DFT results

According to DD-r²SCANH+SOC, β-Mo2HfO8 ((001) plane strained biaxially by +2%, remaining dimensions unchanged) has a calculated electronic band gap of 5.26 eV. According to HSE06, SbNO (space group P-4, tetragonal) has a calculated minimum direct band gap of 2.311 eV. According to PBEsol, WZnBa2O6 (space group Fm-3m, cubic) ((110) biaxial strain, ε = +2.4%) has a calculated minimum direct band gap of 3.055 eV. According to r2SCAN, Y2CN2O2 (space group P63/mmc) (+2.25% uniaxial strain along [0001], other dimensions held) has a strain energy per atom of 5.295 meV/atom and a uniaxial stress (+ tensile, − compressive) of 5.324 GPa. At the PET-MAD-S 1.6+D3(BJ) (machine-learned potential) level, TeAsCl (space group P3m1, trigonal) shows a lowest optical-branch frequency at the BZ center (negative for an imaginary mode) of 83.09 cm^-1. At the PBEsol level, Cd2Zn3Se4Te (space group R3m) (on the lattice of Mg2Zn3Se4Te) shows a lowest optical-branch frequency at the BZ center (negative for an imaginary mode) of 18.61 cm^-1. At the PBEsol level, Ga3InP3Sb (space group P3m1, trigonal) shows a formation energy from the elements of -0.22 eV atom⁻¹. According to PBEsol, Al5N2As3 (space group R3m) (remark: without LO-TO splitting) has a highest optical phonon frequency at Γ of 668 cm^-1. According to PBEsol, AlScYN3 (space group C2/m, monoclinic) has a cell volume per atom of 11.3 Å³/atom. At the HISS level, body-centered cubic K ((001) biaxial strain, ε = +1%) shows a D(E) averaged from about 0.2 eV below to about 0.2 eV above EF of 0.671 states/eV per atom and an avg. Fermi velocity vF of 9.425 10⁵ m/s. According to PBEsol, BaMg2CdGa (space group I4mm) has a formation energy from the elements of -0.28 eV atom⁻¹. According to PBEsol, AlPdPtMg (space group F-43m, cubic) has a D(E) averaged from about 0.2 eV below to about 0.2 eV above EF of 0.383 states/eV per atom, an avg. Fermi velocity vF of 8.643 10⁵ m/s, a Hill shear modulus of 34.73 GPa, a Young's modulus (Voigt–Reuss–Hill average) of 96.87 GPa, an elastic modulus C11 of 163.7 GPa and an elastic modulus C12 of 147.7 GPa. At the r2SCAN level, Mg2Ti4CN (space group P-3m1) shows a ρ(300 K) of 26.4 micro-ohm cm. At the MACE-MPA-0 (machine-learned potential) level, Zn5Ag (space group P-62m, hexagonal) shows a compression modulus of 72 GPa. At the N12 level, Sc3SiTe2 (space group Immm) shows a cell volume per atom of 22.3 Å³/atom. At the PET-OMat-S+D3(BJ) (machine-learned potential) level, 2H-CuScO2 (at 2.5 GPa) shows a cell volume per atom of 12.5 Å³/atom. Measurements on CuScO2 (P63/mmc) at ambient pressure find a volume of 12.77 Å³/atom (100 K, diffraction).